Computed values

According to PBE, the (010) NbWMo2 surface (space group No. 35) (9.1 Å thin film) has a work function φ of 4.55 eV.
At the PBEsol level, the (110) surface of B2 FeRh (space group Pm-3m) (10.5 Å film) shows a work function φ of 4.95 eV.
According to revPBE, a (001) film of FeB (about 8 Å thick, with Mn for the outermost Fe) has a work function φ of 4.47 eV.
According to PBE, a slab cut parallel to the (0001) plane of TaGe2 (ca. 9 Å thick) has a work function φ of 4.47 eV.
According to PBE, the (10-10) Hf2TiCN2 surface (space group No. 164) (11.0 Å thin film) has a work function φ of 3.64 eV.
At the r2SCAN level, the (001) rock-salt TiC surface (17.2 Å thin film) shows a work function φ of 4.54 eV. Experimentally, the (001) surface of TiC (Fm-3m) has a work function of 3.8 eV ((001) face, experiment quoted from Oshima et al.).
According to PBEsol, the (001) surface of rock-salt ScSb (space group Fm-3m) (5.9 Å film) (remark: doubtful) has a work function φ of 4.15 eV.
At the PBE level, the (001) W3Ge2Si4 surface (space group No. 12) (18.0 Å thin film) shows a work function φ of 4.12 eV.
At the PBE level, the (10-11) hcp Rh surface (space group No. 194) (10.4 Å thin film) shows a work function φ of 5.07 eV. As measured, Rh (Fm-3m) has a work function of 4.98 eV (thermionic emission).
According to LDA, the (100) orthorhombic TiNiSi surface (space group No. 62) (9.1 Å thin film) has a work function φ of 4.79 eV.
At the WC level, the (111) surface of L12 TaCo3 (space group Pm-3m) (4.1 Å film) shows a work function φ of 4.85 eV.
At the r2SCAN level, the (11-20) ordered PbSe0.5Te0.5 surface (space group No. 166) (6.7 Å thin film) shows a work function φ of 4.42 eV.
At the r2SCAN level, the (100) surface of SrFe2As2 (space group I4/mmm) (7.9 Å film) (remark: doubtful) shows a work function φ of 3.99 eV.
At the r2SCAN+D3(BJ)+SOC level, a 2D sheet of ZrSnSe4 (space group No. 10) (1L) shows a work function φ of 6.07 eV.
According to optB86b-vdW, a 2D sheet of TaSTe (space group No. 160) (1L) (remark: doubtful) has a work function φ of 5.04 eV.
At the RPBE level, a (001) film of ScAu2 (about 13 Å thick) shows a work function φ of 4.65 eV.